With r²SCAN+rVV10, we obtain for orthorhombic Sn2SeTe (Pmn21) a lattice constant a of 4.269 Å, a lattice constant b of 11.84 Å, a lattice constant c of 4.729 Å, a density of 6.172 g/cm³ and a mean distance to the nearest neighbour of 2.848 Å.
Calculations on orthorhombic Ti3TaC3 (Cmcm) (-1.6% biaxial strain in the (010) plane) with r2SCAN meta-GGA yield a lattice constant a of 8.572 Å, a lattice constant b of 8.719 Å, a lattice constant c of 4.258 Å, a density of 7.527 g/cm³, a mean distance to the nearest neighbour of 2.103 Å and a shortest distance from Ta to its first shell of neighbours of 2.141 Å.
With r2SCAN meta-GGA, we obtain for Ag4Pb (C2/m) a lattice constant a of 10.56 Å, a lattice constant b of 3.435 Å, a lattice constant c of 7.508 Å and a β of the conventional cell of 133.9 °.
Calculations on CdMnS2 (Cm) with DFT (PBEsol) yield a lattice constant a of 6.829 Å, a lattice constant b of 4.008 Å, a lattice constant c of 6.909 Å, a density of 4.305 g/cm³, a mean distance to the nearest neighbour of 2.391 Å and a β of the conventional cell of 109.2 °.
Calculations on hexagonal Ta4Ni3 (P6/mmm) with r2SCAN meta-GGA yield a lattice constant a of 4.863 Å, a lattice constant c of 4.974 Å, a density of 14.67 g/cm³ and a mean distance to the nearest neighbour of 2.546 Å.
With r2SCAN meta-GGA, we obtain for rhombohedral AlB4N3P2 (R3m) a lattice constant a of 2.961 Å, a lattice constant c of 36.08 Å, a density of 3.167 g/cm³ and a mean distance to the nearest neighbour of 1.720 Å.
Calculations on monoclinic C3H9ISn (P21/m) (at 3 GPa) with r²SCAN+D3(BJ) yield a lattice constant a of 6.112 Å, a lattice constant b of 7.557 Å, a lattice constant c of 6.497 Å, a density of 3.218 g/cm³, a mean distance to the nearest neighbour of 1.283 Å and a shortest distance from I to its first shell of neighbours of 2.831 Å.
Calculations on an ultrathin sheet of ZnIn2S4 with DFT (PBEsol) yield a lattice constant a of 3.862 Å, a mean distance to the nearest neighbour of 2.412 Å and a height between the outermost atoms of 9.416 Å.
With DFT (PBEsol), we obtain for monoclinic Y4FeRuCo2 (Pm) (+0.75% biaxial strain in the (010) plane) a lattice constant a of 5.471 Å, a lattice constant b of 3.860 Å, a lattice constant c of 8.036 Å, a density of 6.438 g/cm³, a mean distance to the nearest neighbour of 2.554 Å and a shortest distance from Fe to its first shell of neighbours of 2.195 Å.
With DFT (PBEsol), we obtain for orthorhombic tridymite (SiO2) (C2221) a lattice constant a of 5.004 Å, a lattice constant b of 8.867 Å, a lattice constant c of 8.329 Å, a density of 2.160 g/cm³, a mean distance to the nearest neighbour of 1.615 Å and a shortest distance from Si to its first shell of neighbours of 1.610 Å. Experiment gives SiO2 (C2221) a = 5.034, b = 8.755, c = 8.212 Å (diffraction, on the paper's own axes) and a density of 2.26 g/cm³ (α-tridymite, natural mineral).
Calculations on hexagonal Eu2AgAuAs2 (P-6m2) (+1% uniaxial strain along [1-100]) with DFT (PBEsol) yield a lattice constant a of 4.471 Å, a lattice constant c of 7.816 Å, a density of 9.371 g/cm³, a mean distance to the nearest neighbour of 2.785 Å, a shortest distance from Eu to its first shell of neighbours of 3.216 Å and a longest distance from Eu to its first shell of neighbours of 3.257 Å.
Calculations on Rh2NiAl4 (R-3m) (-3% biaxial strain in the (0001) plane) with r2SCAN meta-GGA yield a lattice constant a of 4.017 Å, a lattice constant c of 20.56 Å, a density of 6.455 g/cm³, a mean distance to the nearest neighbour of 2.466 Å, a shortest distance from Al to its first shell of neighbours of 2.415 Å and a longest distance from Al to its first shell of neighbours of 2.993 Å.
Calculations on monoclinic Sr2MnWO6 (P21/c) (+0.8% biaxial strain in the (100) plane) with HSE06 hybrid DFT (remark: not the ground state) yield a lattice constant a of 5.655 Å, a lattice constant b of 5.737 Å, a lattice constant c of 9.881 Å, a density of 6.495 g/cm³, a mean distance to the nearest neighbour of 2.063 Å and a shortest distance from W to its first shell of neighbours of 1.916 Å. When Sr2MnWO6 (P21/c) is measured, a = 5.68, b = 5.672 Å (295 K, neutron powder diffraction, on the paper's own axes). When unstrained Sr2MnWO6 (cubic, (NH4)3FeF6 type, Fm-3m) is measured, the density is 6.59 g/cm³ (calculated from lattice constant).
Calculations on Al6Si5 (R-3c) (at 10 GPa) with HSE06 hybrid DFT yield a lattice constant a of 10.87 Å, a lattice constant c of 11.17 Å, a density of 2.637 g/cm³, a mean distance to the nearest neighbour of 2.378 Å, a shortest distance from Si to its first shell of neighbours of 2.317 Å and a longest distance from Si to its first shell of neighbours of 2.515 Å.
Calculations on triclinic C6H14N4O4S2 (P-1) with HSE06+D3 yield a lattice constant a of 6.023 Å, a lattice constant b of 7.488 Å, a lattice constant c of 8.379 Å, a density of 1.462 g/cm³, a mean distance to the nearest neighbour of 1.145 Å and a shortest distance from O to its first shell of neighbours of 1.210 Å. Measurements on it find a = 6.03, b = 7.511, c = 8.414 Å (single crystal, 100 K, single-crystal X-ray diffraction, on the paper's own axes).
Calculations on monoclinic C10H10O2S2 (C2/c) (+0.75% biaxial strain in the (010) plane) with HSE06+D3 yield a lattice constant a of 22.47 Å, a lattice constant b of 5.268 Å, a lattice constant c of 9.211 Å, a density of 1.475 g/cm³, a mean distance to the nearest neighbour of 1.181 Å and a shortest distance from O to its first shell of neighbours of 1.353 Å. As measured, C10H10O2S2 (C2/c) has a = 22.175, b = 5.392, c = 9.083 Å (single crystal, 153 K, single-crystal X-ray diffraction, on the paper's own axes).
With r²SCAN+D3(BJ), we obtain for CH3SiNO (Pnma) (at 4 GPa) a lattice constant a of 7.464 Å, a lattice constant b of 5.698 Å, a lattice constant c of 6.499 Å, a density of 1.758 g/cm³, a mean distance to the nearest neighbour of 1.342 Å and a shortest distance from N to its first shell of neighbours of 1.189 Å. Measurements on CH3SiNO (Pnma) find a = 7.96, b = 6.52, c = 7.1 Å (single crystal, 138 K, single-crystal X-ray diffraction, on the paper's own axes).
Calculations on Fe3CoPdMn (P3m1) (at 20 GPa) with r2SCAN meta-GGA yield a lattice constant a of 4.007 Å, a lattice constant c of 4.972 Å, a density of 9.312 g/cm³, a mean distance to the nearest neighbour of 2.404 Å, a shortest distance from Mn to its first shell of neighbours of 2.449 Å and a longest distance from Mn to its first shell of neighbours of 2.951 Å.
Calculations on rhombohedral NaCl (R3m) (+3% biaxial strain in the (11-20) plane) with r2SCAN meta-GGA yield a lattice constant a of 4.466 Å, a lattice constant c of 42.68 Å, a density of 1.638 g/cm³, a mean distance to the nearest neighbour of 2.677 Å, a shortest distance from Cl to its first shell of neighbours of 2.672 Å and a longest distance from Cl to its first shell of neighbours of 2.706 Å. Experiment gives unstrained NaCl (Fm-3m) a density of 2.165 g/cm³ (printed as relative density).
With r2SCAN meta-GGA, we obtain for Ti2CuAl (Pmmm) (at 4 GPa) a lattice constant a of 2.839 Å, a lattice constant b of 3.910 Å, a lattice constant c of 10.50 Å, a density of 5.308 g/cm³, a mean distance to the nearest neighbour of 2.561 Å and a shortest distance from Ti to its first shell of neighbours of 2.487 Å.
Calculations on Fe4Pt3Ni (C2/m) with DFT (PBEsol) yield a lattice constant a of 8.285 Å, a lattice constant b of 3.721 Å, a lattice constant c of 7.421 Å, a density of 14.08 g/cm³, a mean distance to the nearest neighbour of 2.571 Å and a β of the conventional cell of 116.6 °.
With HSE06+D3, we obtain for triclinic C10H7F2N3O (P-1) (at 2 GPa) a lattice constant a of 4.597 Å, a lattice constant b of 9.501 Å, a lattice constant c of 10.05 Å, a density of 1.768 g/cm³, a mean distance to the nearest neighbour of 1.184 Å and a shortest distance from N to its first shell of neighbours of 1.316 Å.
With DFT (PBEsol), we obtain for trigonal Fe5Ge (P-3m1) (spins ferromagnetic) a lattice constant a of 3.976 Å, a lattice constant c of 4.878 Å, a density of 8.748 g/cm³ and a mean distance to the nearest neighbour of 2.411 Å.
With HSE06 hybrid DFT, we obtain for tetragonal SrCu2SiS4 (P-42c) (at 1.5 GPa) a lattice constant a of 5.432 Å, a lattice constant c of 11.48 Å, a density of 3.639 g/cm³, a mean distance to the nearest neighbour of 2.280 Å, a shortest distance from Sr to its first shell of neighbours of 2.785 Å and a longest distance from Sr to its first shell of neighbours of 2.785 Å. As measured, SrCu2SiS4 (trigonal) at ambient pressure has a density of 3.825 g/cm³ (from X-ray cell).